Simulation summary

According to GGA-PBEsol, SnNi2Zr2 in P4/mbm (compare: mixture) has a V_0 (PBEsol) of 16.70 Å³ per atom and a PBEsol formation energy of -0.624 eV per atom. Measurements on it find a volume of 17.05 Å³/atom (diffraction).

At the GGA-PBEsol level, SnCa8Ba7O16 in Pmn2_1 (compare: mixture) shows a V_0 (PBEsol) of 17.20 Å³ per atom and a PBEsol formation energy of -2.690 eV per atom.

According to GGA-PBEsol, NiPt2 in P-3m1 (compare: elements) has a V_0 (PBEsol) of 13.71 Å³ per atom, a PBEsol formation energy of -0.031 eV per atom and a largest atomic magnetic moment calculated with the PBEsol functional of 0.73 μ_B.

At the GGA-PBEsol level, CsCl-type AlPd (compare: structure) shows a V_0 (PBEsol) of 14.08 Å³ per atom and a PBEsol formation energy of -0.896 eV per atom. When AlPd (phase not stated) is measured, the formation enthalpy is -180 kJ/mol.

According to GGA-PBEsol, B20 CoSi (compare: mixture) has a V_0 (PBEsol) of 10.54 Å³ per atom and a PBEsol formation energy of -0.729 eV per atom. When it is measured, the formation enthalpy is -100.4 kJ/mol (298 K).

At the GGA-PBEsol level, Au12V36C25 in P31m (compare: mixture) shows a V_0 (PBEsol) of 10.96 Å³ per atom and a PBEsol formation energy of -0.509 eV per atom.

At the GGA-PBEsol level, Pt3SnBi2 in P63/mmc (compare: mixture) shows a V_0 (PBEsol) of 21.78 Å³ per atom and a PBEsol formation energy of -0.348 eV per atom.

At the GGA-PBEsol level, ScZr2VN4 in I4/mmm (compare: mixture) shows a V_0 (PBEsol) of 10.95 Å³ per atom, a PBEsol formation energy of -1.735 eV per atom and a largest atomic magnetic moment calculated with the PBEsol functional of 1.23 μ_B.